First-principles data

Crystal  Space group  Case  Functional  Remark  Result  measured
BaSb3  P2_1/c  -2.4% biaxial strain in the (001) plane  DFT (PBEsol)  -  volume per atom 34 Å3/atom  -
Pd4Ir3La2  Fmmm  -  HSE06 hybrid DFT  doubtful: it includes the strain energy of another functional's geometry  E_form -0.7 eV per atom  -
ZnZrF6  R-3  -  CHGNet 0.3.0 (machine-learned potential)  doubtful: the cell is unstable against strain in DFT  single-crystal elastic constant C44 16.66 GPa; Poisson's ratio from the Hill-averaged bulk and shear moduli -0.021; aggregate compressional wave velocity V_P 2.877 km/s; polycrystalline transverse sound velocity 2.055 km/s; Debye temperature from elastic constants 258.4 K  -
TiW3Zr2C6  P4mm  -  PET-OMat-S (machine-learned potential)  -  incompressibility 279 GPa  -
Cr4Ta5  I4/mmm  -1% biaxial strain in the (110) plane  DFT (PBEsol)  -  volume per atom 15 Å3/atom  -
Al3Ni2Cr  P4/mmm  +2% biaxial strain in the (001) plane  BEEF-vdW  not the ground state  net magnetization 0.0 Bohr magnetons per atom  -
In3AsSb2  P-3m1  +0.8% uniaxial strain along [0001]  OFR2  -  mean density of states in a window of roughly ±0.4 eV centred on E_F 0.530 states/eV per atom  -
ThK4S4  C2/m  -  DFT (PBEsol)  -  incompressibility 22 GPa  -
ScAgCu2F8  I-4  -  DFT (PBEsol)  -  computed band gap 0.0 eV  -
C8H18N4O6  P2_1/c  -  r2SCAN+D3(BJ)  -  volume per atom 8 Å3/atom  volume = 9.10 Å³/atom (300 K, diffraction)
Cu4PdSr  P-6m2  -  HSE06 hybrid DFT  doubtful: it includes the strain energy of another functional's geometry  E_form -0.2 eV per atom  -
In3Rh4Mg  Cmmm  on the lattice of MgRh4Al3  r2SCAN meta-GGA  -  mean density of states in a window of roughly ±0.2 eV centred on E_F 0.151 states/eV per atom  -